Computed values

LiO6ScZr2 (R3, rhombohedral) by hybrid DFT (HSE06) (remark: doubtful) -> mh* (harmonic average over directions) 2.955 m_e
CrPt2Zn (P4/mmm) by PBEsol+DMFT -> maximum long-time d-shell magnetic moment in the paramagnetic phase 3.685 μB, largest equal-time local magnetic moment of any d shell 3.887 μB
MnFe3Co (I4mm) by vdW-DF-C09 -> net spin moment 2.03 μB/atom
O4PdRe (P2_1/c, monoclinic) by DFT-PBEsol -> near-Fermi-level density of states (DOS, window half-width ≈ 0.4 eV) 0.448 states/eV per atom
Ba2HfO6Ta (P4/mmm, tetragonal), biaxially strained by -2% in the (110) plane by DFT (r2SCAN) -> near-Fermi-level density of states (DOS, window half-width ≈ 0.2 eV) 0.231 states/eV per atom, mean biaxial stress (tension positive) -8.584 GPa
L12 AlPt3, biaxially strained by -1.6% in the (110) plane by SevenNet-0 (machine-learned potential) -> atomic volume 15.0 Å³ per atom
B2In2N3Sb (Imm2, orthorhombic) by PET-OMat-S (machine-learned potential) -> lowest Γ-point phonon frequency excluding acoustic modes (imaginary reported as negative) 37.47 cm^-1
CdHg3Mg4S2Se6 (Cm), +2% uniaxial strain along [010] by N12-SX -> theoretical smallest direct gap 1.115 eV
Br5IrNa2 (P4/mmm, tetragonal) by DFT (LDA) -> formation enthalpy -1.07 eV/atom
cubic calcium metasilicate perovskite (Pm-3m, cubic), biaxially strained by -1.5% in the (001) plane by DFT (LDA) -> mh* (harmonic average over directions) 0.874 m_e
Ta3FeCo7Sn (R3m), at 6 GPa by DFT-PBEsol -> net spin moment 0.33 μB/atom
CdF3Na (R3c, rhombohedral), [11-20] axis strained by +2%, remaining dimensions unchanged by DD-PBE0 -> onset of the high-absorption region (α ≥ 10/μm) 9.365 eV, R at 589 nm 2.133 %, refractive index at 589 nm 1.342, extinction coefficient κ (λ = 589 nm) 0.000, refractive index at 193 nm 1.401, extinction coefficient κ (λ = 193 nm) 0.000
nickel pyrovanadate (C2/c, monoclinic), constrained to the Zn2V2O7 lattice by DFT-PBEsol -> net spin moment 0.36 μB/atom
GeSi3Sn4 (Cm, monoclinic), biaxially strained by -0.8% in the (001) plane by SevenNet-0 (machine-learned potential) -> ΔE vs. the undeformed cell 0.643 meV/atom, mean biaxial stress (tension positive) -0.457 GPa
BiScZn (I4/mmm, tetragonal), constrained to the TiZnBi lattice by DFT (r2SCAN) -> average nearest-neighbor distance ⟨dNN⟩ 2.808 Å, average distance from the Sc site to its 12 nearest neighbors 2.960 Å
chalcopyrite silver indium sulfide (I-42d, tetragonal) by MN12-SX -> theoretical smallest direct gap 1.236 eV; vs lab value: band gap 1.9 eV (chalcopyrite, 298 K, low-temperature form)
nickel, ε_[111] = -0.75%, uniaxial by MEAM (force field) -> ΔE vs. the undeformed cell 0.619 meV/atom, stress along the uniaxial loading direction (positive for tension) -2.426 GPa
1T-niobium disulfide (P-3m1, trigonal) by rVV10 -> atomic volume 19.9 Å³ per atom
WPt4 (I4/m), -1.2% biaxial strain in the (110) plane by DFT (r2SCAN) -> atomic volume 15.1 Å³ per atom
γ-NOTa, (100)-plane biaxial strain: +1.6%, cell clamped out of plane by hybrid DFT (HSE06) -> theoretical band gap Eg 3.19 eV; vs lab value: unstrained NOTa (C2/m): optical gap 2.15 eV (roughly, at an unstated temperature)
Ba2Fe3O5 (Immm, orthorhombic) by SevenNet-0 (machine-learned potential) -> compression modulus 94 GPa
ZrSi2-type hafnium digermanide by optB88-vdW -> near-Fermi-level density of states (DOS, window half-width ≈ 0.2 eV) 0.264 states/eV per atom
HfO8Sb2Sr (P-3m1, trigonal) by DFT-PBEsol -> extinction coefficient κ (λ = 193 nm) 0.857
C2InKO6 (R-3, rhombohedral) by hybrid DFT (HSE06) -> theoretical band gap Eg 5.39 eV
Ag2HfO6Te (R3, rhombohedral) by DFT (r2SCAN) (remark: doubtful) -> mh* (harmonic average over directions) 2.403 m_e
AgIn2Ni (P2_1/m, monoclinic) by DFT-PBEsol -> near-Fermi-level density of states (DOS, window half-width ≈ 0.2 eV) 0.457 states/eV per atom, Hill-averaged shear modulus GH 20.30 GPa, Hill Young's modulus EH 56.69 GPa, Voigt-Reuss-Hill Poisson ratio ν_VRH 0.396, longitudinal wave velocity of the polycrystalline aggregate 3.583 km s⁻¹, transverse acoustic velocity vT in polycrystalline form 1.485 km s⁻¹
CoV (Pm-3m), +1% uniaxial strain along [110] by PBEsol+SOC -> net spin moment 0.91 μB/atom
AlCFeSc2 (P4/mmm, tetragonal), pressurized to 12 GPa by DFT (r2SCAN) -> cell parameter a 4.408 Å, unit-cell parameter c 3.578 Å, D_calc 4.414 g cm⁻³, average nearest-neighbor distance ⟨dNN⟩ 2.165 Å, distance from iron to the closest atom in its first coordination shell 1.789 Å, maximum first-shell Fe–neighbour separation r_max 1.789 Å
Sn3Ta2Ti3Zr (Amm2, orthorhombic) by BEEF-vdW -> formation enthalpy -0.12 eV/atom
B2Ta3 (P4/mbm, tetragonal), biaxially strained by -3% in the (110) plane by MACE-MPA-0 (machine-learned potential) -> ΔE vs. the undeformed cell 45.85 meV/atom, mean biaxial stress (tension positive) -19.86 GPa
InAl7P2As6 (Pm) by PET-OMAD-S (machine-learned potential) -> compression modulus 69 GPa
CoFe14Pd (I4/mmm, tetragonal) by DFT (r2SCAN) -> near-Fermi-level density of states (DOS, window half-width ≈ 0.4 eV) 0.538 states/eV per atom, electron spin polarization in an energy window around EF -45.71 %, highest spin magnetic moment among all atomic sites 2.763 μB